Ag2MgGeO4 in C2/m, no. 12 | r²SCAN | calculated band gap: 1.1 eV
BeB12H12 in R-3, no. 148 | HSE06 | calculated band gap: 6.7 eV
Pd8S in R-3m | r²SCAN | calculated band gap: 0.0 eV
CsTaTe3 in P63/mmc | r2SCAN+rVV10 | calculated band gap: 0.0 eV
Al3SbAs2 in Imm2, no. 44 | HSE06 | calculated band gap: 1.6 eV
kappa-Ga2O3 | G0W0 with spin-orbit coupling | calculated band gap: 5.0 eV [observed: band gap 4.9 eV (κ)]
beta-Y2Si2O7 | HSE06 | calculated band gap: 6.6 eV
HfTe4 in P4/nbm | HSE06 | calculated band gap: 0.1 eV
Tl2CdZnF6 in P2/c, no. 13 | r2SCAN+rVV10 | calculated band gap: 3.3 eV
La2SiTe2 in P21/m, no. 11 | r²SCAN | calculated band gap: 0.0 eV
Hf29TiO32N18 in Cm, no. 8 | r²SCAN | calculated band gap: 0.4 eV
Gd2YMg2Si3O11N in I-4 | r²SCAN | calculated band gap: 2.6 eV
2H-BaNiO3 in P63/mmc, no. 194 | HSE06 | calculated band gap: 3.2 eV
CuVS3 in Pnma | HSE06 | calculated band gap: 0.7 eV
Ba6Sn5O16 in I4/mmm, no. 139 | HSE06 | calculated band gap: 2.8 eV
Ag14In7Ga6SbO28 in P-3 | r2SCANh | calculated band gap: 1.0 eV
Sc2TeSe2 in Imm2 | r2SCAN+rVV10 | calculated band gap: 0.2 eV
Ca2Sc2O5 in Pnma, no. 62 | HSE06 | calculated band gap: 5.3 eV
PoO(TeO3) in Pca21, no. 29 | HSE06 | calculated band gap: 3.2 eV
β-InSe in P63/mmc, no. 194 | HSE06 | calculated band gap: 1.1 eV [observed: band gap 1.34 eV (12 K, photoluminescence)]
Lu7AgGe4O20 in P1, no. 1 | HSE06 | calculated band gap: 1.9 eV
ordered Cd0.25Zn0.75Se in I-42m, no. 121 | HSE06 | calculated band gap: 2.2 eV [observed: Cd0.25Zn0.75Se (alloy, F-43m): band gap 2.46 eV (film, 15 K, photoluminescence)]
Pb2SnO4 in P42/mbc | DD-r2SCANH with spin-orbit coupling | calculated band gap: 3.8 eV
Li3LuO3 in P21/m | HSE06 | calculated band gap: 6.3 eV
Nb2PdSe6 in Cc, no. 9 | r2SCAN+rVV10 | calculated band gap: 0.0 eV
Ag16Cd7Mn2Sn7Te24S6I2 in Cm, no. 8 | r²SCAN | calculated band gap: 0.1 eV
Dy2O2(CN2) in P-3m1, no. 164 | HSE06 (remark: 4f levels left out) | calculated band gap: 5.2 eV
Ag2HgSnTe2Se2 in C2, no. 5, start: HSE06 | GW (G₀W₀@HSE06) | calculated band gap: 0.6 eV
C14 WBe2 in P63/mmc, no. 194 | PBEsol | calculated band gap: 0.0 eV
Co4GeP3 in Pm, no. 6 | HSE06 | calculated band gap: 0.0 eV
KMo2O5 in C2/m, no. 12 | r²SCAN | calculated band gap: 0.0 eV
Ca3Be2As2S2 in R-3m, no. 166 | G0W0 with spin-orbit coupling | calculated band gap: 2.0 eV